DFT (PBEsol) gives a sheet of WMo3O12 (remark: doubtful) an ionization potential (IP) of 8.12 eV.
MACE-MPA-0 (machine-learned potential) predicts that MnMoB2 [I-4m2] has a heat of formation of -0.45 eV per atom.
rev-vdW-DF2 gives orthorhombic silicon diselenide (-1.5% biaxial strain in the (001) plane) a cell volume per atom of 26.8 Å³ per atom. Experiment gives unstrained SiSe2 (Ibam) a volume of 28.25 Å³/atom (diffraction).
DFT-LDA predicts that a free-standing 2D crystal of chromium(III) chloride (CrCl3) (-1.5% biaxial strain in its plane) has a magnetic moment of 0.75 μ_B/atom.